Mn4CuAlC2 in P-6m2 by r2SCAN meta-GGA → average volume per atom 11.1 Å3/atom
Na3HfF8 in Cmcm by r2SCAN meta-GGA → average volume per atom 15.3 Å3/atom
LiZrPt in Cmcm by r2SCAN meta-GGA → average volume per atom 17.3 Å3/atom
Ag7SnTe6 in R3 by r2SCAN+rVV10 → average volume per atom 26.2 Å3/atom
La6Ru2Rh in C2/m by r2SCAN meta-GGA → average volume per atom 31.3 Å3/atom
Rb4GeSiTe6 in P1 by r2SCAN+rVV10 → average volume per atom 40.3 Å3/atom
LaMg3Pt2 in Immm by r2SCAN meta-GGA → average volume per atom 21.6 Å3/atom
β-LiPb in Pm-3m by r2SCAN meta-GGA → average volume per atom 22.2 Å3/atom; vs experiment: volume = 21.84 Å³/atom (diffraction)